r2SCAN+rVV10 run on Pt3Te4 [P-3m1, #164] finished: volume per atom = 25 Å³/atom; vs measured: Pt3Te4 (R-3m): volume = 23.21 Å³/atom (diffraction)
r2SCAN run on La2NdGa3Al2O12 [I41/acd] finished: volume per atom = 12 Å³/atom
PBEsol run on HfTaWSn [Cmcm] finished: volume per atom = 19 Å³/atom
r2SCAN+rVV10 run on ScSiS3 [P-31m, #162] finished: volume per atom = 21 Å³/atom
r2SCAN run on BeH2 [P-4m2, #115] finished: volume per atom = 8 Å³/atom; vs measured: BeH2 (Ibam): volume = 8.09 Å³/atom (diffraction)
PBEsol run on TaB2 [R-3m] finished: volume per atom = 9 Å³/atom; vs measured: TaB2 (P6/mmm): volume = 8.98 Å³/atom (diffraction)
r2SCAN run on Ti2PN [P6_3/mmc, #194] finished: volume per atom = 12 Å³/atom
r2SCAN run on TlCuCdTe2 [Pnma, #62] finished: volume per atom = 28 Å³/atom
r2SCAN+rVV10 run on CdAsP [Pna21] finished: volume per atom = 25 Å³/atom
r2SCAN run on Cu5Al9TiS20 [R-3m, #166] finished: volume per atom = 17 Å³/atom
r2SCAN run on delta-AuSn finished: volume per atom = 23 Å³/atom; vs measured: volume = 22.35 Å³/atom (diffraction)
r2SCAN run on LaVO4 [P21/c] finished: volume per atom = 14 Å³/atom; vs measured: volume = 13.90 Å³/atom (293 K, diffraction)
r2SCAN run on Zn2ZrTiN4 [Pc, #7] finished: volume per atom = 11 Å³/atom
r2SCAN run on Fe6Ga2GeAsTe6 [P3m1, #156] finished: volume per atom = 23 Å³/atom
r2SCAN run on PbTaO3F [P21/c] finished: volume per atom = 15 Å³/atom
r2SCAN run on Nb6C5H [C2/m, #12] finished: volume per atom = 11 Å³/atom
r2SCAN run on Mg2Si5O12 [P2/c, #13] finished: volume per atom = 11 Å³/atom
r2SCAN run on NiBe3 [Pmma, #51] finished: volume per atom = 8 Å³/atom
HSE06+D3 run on Mg2GeS3 [P2_1/m, #11] finished: volume per atom = 18 Å³/atom
r2SCAN run on NbBO4 [I4_1/a, #88] finished: volume per atom = 8 Å³/atom; vs measured: NbBO4 (I41/amd): volume = 8.81 Å³/atom (diffraction)
r2SCAN+rVV10 run on SiNF [P6_3mc, #186] finished: volume per atom = 11 Å³/atom
r2SCAN run on BeSiN2 [R3m, #160] finished: volume per atom = 8 Å³/atom; vs measured: BeSiN2 (Pna21): volume = 8.36 Å³/atom (diffraction)
r2SCAN run on HgBe4TeSe3 [R3m, #160] finished: volume per atom = 20 Å³/atom
r2SCAN run on Sc2PdSi3 [P6_3/mmc, #194] finished: volume per atom = 17 Å³/atom
r2SCAN run on PdAs3 [Im-3, #204] finished: volume per atom = 21 Å³/atom
r2SCAN run on Cs2HgSiSe4 [Fddd, #70] finished: volume per atom = 36 Å³/atom
r2SCAN run on PtSnO4 [C2/m, #12] finished: volume per atom = 14 Å³/atom
HSE06+D3 run on Ti3GeO8 [P-4m2, #115] finished: volume per atom = 11 Å³/atom
r2SCAN+rVV10 run on Na6LiSc14As7S14 [R3, #146] finished: volume per atom = 20 Å³/atom
r2SCAN run on LaSiAsP2 [Pna21] finished: volume per atom = 23 Å³/atom
r2SCANh run on AgBiO2 [C2/c] finished: volume per atom = 18 Å³/atom
r2SCAN+rVV10 run on Si2TeS3 [P21/c] finished: volume per atom = 27 Å³/atom